We ran r²SCANh on NiW<sub>4</sub>S<sub>8</sub> (space group P6<sub>3</sub>mc, No. 186) and found that its volume is 17 Å³/atom.

We ran r²SCANh on CaIr<sub>2</sub>P<sub>2</sub> (space group P3<sub>2</sub>21, No. 154) and found that its volume is 18 Å³/atom. When it is measured, the volume is 17.74 Å³/atom (diffraction).

When Li<sub>2</sub>Mg<sub>5</sub>BeIn<sub>2</sub>Te<sub>10</sub> (space group P1, No. 1) is calculated with r²SCAN+rVV10, the volume is 32 Å³/atom.

When CeThO<sub>4</sub> (space group Fd-3m, No. 227) is calculated with r²SCAN, the volume is 14 Å³/atom.

We ran r²SCAN+rVV10 on Au<sub>2</sub>TeBr<sub>6</sub> (space group R-3, No. 148) and found that its volume is 29 Å³/atom.

We ran r²SCAN+rVV10 on CuIrTe<sub>4</sub> (space group R-3, No. 148) (spin-unpolarized) and found that its volume is 23 Å³/atom.

When Si<sub>15</sub>C<sub>17</sub> (space group P-42m, No. 111) is calculated with r²SCAN, the volume is 10 Å³/atom.

When TaWSi<sub>4</sub> (space group P6<sub>4</sub>22, No. 181) is calculated with r²SCAN, the volume is 14 Å³/atom.

We ran r²SCAN on K<sub>2</sub>MoO<sub>3</sub>(SO<sub>4</sub>) (space group Cc, No. 9) and found that its volume is 16 Å³/atom.

We ran r²SCAN+rVV10 on CsBe<sub>11</sub>Hf<sub>12</sub>VTe<sub>12</sub> (space group Cm, No. 8) and found that its volume is 25 Å³/atom.

We ran r²SCAN on aluminum (Al) (space group Pm, No. 6) and found that its volume is 18 Å³/atom. Experimentally, Al (Fm-3m) has a volume of 16.60 Å³/atom (diffraction).

We ran r²SCAN+rVV10 on MgSn<sub>2</sub>Te<sub>4</sub> (space group R-3m, No. 166) and found that its volume is 30 Å³/atom.